Within r²SCAN+U+rVV10, LiCu₂VO₄ [I-42m, #121] is found to have a net magnetization of 0.00 μB per atom. Ni(SCN)2 [C2/m] was studied in DFT-HSE06, where its calculated band-gap energy equals 2.95 eV. In the lab, it shows a band gap of 2.5 eV (powder, diffuse reflectance). Within r²SCAN+rVV10, the (001) surface of NaAgNb4Br4F24 [P-1] is found to have a specific surface energy of 0.13 J/m2. Within DFT-r2SCAN, Ca₂TaTe₄ [P2/m, #10] is found to have a ρ of 5.78 g/cm^3, an energy relative to competing phases of 72 meV atom⁻¹, a cohesion energy of 4.24 eV/atom and a density of states at the Fermi level of 0.22 per eV per atom.